Simulation summary

[r2SCAN+rVV10] NdScSb [I4/mmm]: volume = 27.2 Å³ per atom
[r2SCAN] V5Ge3 (211) [I4/mcm]: surface energy = 1.93 J/m²
[r2SCAN+rVV10, without spin-orbit coupling, averaged at 300 K, over all directions] MgCd2Se2S [Cmc21]: mean hole mass = 1.35 mₑ
[r2SCAN] AgRhS2 [R3m]: shear modulus = 28 GPa, Young's modulus = 77 GPa
[r2SCAN] Ra3Al5 [P63/mmc], (0001) surface: surface energy = 0.44 J/m²
[r2SCANh] Pb9Zr4Ti3O24 [I4mm], no spin: formation energy = -2.42 eV per atom
[band alignment in G0W0 (on r2SCAN's bands)] Ag2CdSiO4 (001) [I-4] (remark: the crystal distorts in a learned potential): electron affinity by G0W0 = 4.78 eV, margin for making hydrogen at pH 7 by G0W0 = -0.75 eV, margin for making oxygen at pH 7 by G0W0 = 1.07 eV, limiting margin for splitting neutral water by G0W0 at the most stable face = -0.75 eV
[r2SCAN] Na2CuTaSe4 (001) [Fddd]: ionization potential = 5.15 eV
[r2SCAN] YAgSe2 (010) [P212121]: surface energy = 0.54 J/m²
[r2SCAN+rVV10] La3Ni2Cu3 [Cmcm]: shear modulus = 17 GPa, Young's modulus = 46 GPa
[DD-r2SCANH with spin-orbit coupling] Ba5Sc6O14 [Cmc21]: calculated band gap = 6.35 eV
[r2SCAN+rVV10] Ca5Si2N6 (11-1) [C2/c]: surface energy = 1.28 J/m²
[learned potential, on a structure that it relaxed and DFT didn't] Fe3Pd8 [C2/m], (31-2) surface, slab: large: adsorption energy of O by a learned potential, on a structure that it relaxed and DFT didn't = 0.086 eV
[r2SCAN+U+rVV10] CaFe2O4 [Pnma]: volume = 10.6 Å³ per atom
[DD-r2SCANH with spin-orbit coupling] InGa3N4 [P-43m]: calculated band gap = 2.44 eV [measured: In0.25Ga0.75N (alloy, wurtzite, P63mc): band gap 2.71 eV (film, spectroscopic ellipsometry)]
[PBEsol] Fe5AlSi4 [P4/mmm]: shear modulus = 143 GPa, Young's modulus = 360 GPa
[r2SCAN+rVV10] Sc3Te2S2 [R-3m]: bulk modulus = 42 GPa
[r2SCAN] Y3AgS [Pnma], neutral silver monovacancy (V(Ag)), Ag-rich: formation energy = 1.62 eV
[r2SCAN+rVV10] Ti2CuIn [I4/mmm]: density = 6.92 g/cm³, energy above competing phases = 35 meV/atom, cohesive energy = 4.35 eV/atom, states at Fermi level = 0.40 per eV per atom
[PBEsol] Hf2VAl3 [R-3m]: bulk modulus = 131 GPa
[r2SCAN] Cr3Pd13 [I4/mmm]: formation energy = -0.12 eV per atom
[DD-RSH-CAM with spin-orbit coupling] orthorhombic Y2TiO5: calculated excess of the least direct gap over the band gap by DD-RSH-CAM = 0.12 eV
[r2SCAN] Mg4ZnSe5 [R3m], neutral Zn vacancy, Zn-rich: formation energy = 3.97 eV
[r2SCAN+rVV10] WIn15Sb8P8 [C2]: density = 5.53 g/cm³, energy above competing phases = 130 meV/atom, cohesive energy = 3.24 eV/atom, states at Fermi level = 0.06 per eV per atom